Calculated properties

Ac4Pd5Bi [Immm, orthorhombic] by r²SCAN -> mean atomic volume 27.1 A^3/atom
BiI3-type erbium(III) iodide by rev-vdW-DF2 -> mean atomic volume 41.0 A^3/atom
Sc4Pt6Al7 [Im-3m, cubic] by GGA-PBE -> mean atomic volume 17.1 A^3/atom
dehydroxylated pyrophyllite (Al2Si4O11) [P-1] by r²SCAN+D4 -> mean atomic volume 12.8 A^3/atom; vs experimental value: volume 13.06 Å³/atom (diffraction)
MnTi3O6 [C2/c, monoclinic] by r²SCAN+U -> mean atomic volume 11.1 A^3/atom
NiCrO2 [R-3m, rhombohedral] by r²SCAN+U -> mean atomic volume 10.9 A^3/atom
KSbSe2 [C2/c, monoclinic] by GGA-PBE -> mean atomic volume 35.0 A^3/atom; vs experimental value: KSbSe2 (P-1): volume 30.48 Å³/atom (diffraction)
Mn5As2Se2 [Pccm, orthorhombic] by r²SCAN -> mean atomic volume 22.5 A^3/atom
TbAuIn [P-62m, hexagonal] by GGA-PBE -> mean atomic volume 23.4 A^3/atom; vs experimental value: volume 22.49 Å³/atom (diffraction)
Ca3Fe5O11 [Pm] by r²SCAN+U -> mean atomic volume 10.7 A^3/atom
Li2MgSiO4 [P2/m] by r²SCAN -> mean atomic volume 8.1 A^3/atom; vs experimental value: Li2MgSiO4 (P21/c): volume 10.51 Å³/atom (diffraction)
RhPtAl2 [P4/mmm, tetragonal] by r²SCAN -> mean atomic volume 13.8 A^3/atom